Simulation summary

With r²SCAN, we obtain for niobium(V) oxide [Cmm2, No. 35] (non-spin-polarized) a volume of 14.0 Å³ per atom. As measured, Nb2O5 (C2/c) has a volume of 11.91 Å³/atom (diffraction). With r²SCAN, we obtain for Ba2Pb [P63/mmc] a volume of 43.0 Å³ per atom. With r²SCAN, we obtain for LiPdAlSi [F-43m, No. 216] a volume of 13.6 Å³ per atom. With r²SCAN, we obtain for Na24BeTe7F12 [Amm2, No. 38] a volume of 18.7 Å³ per atom.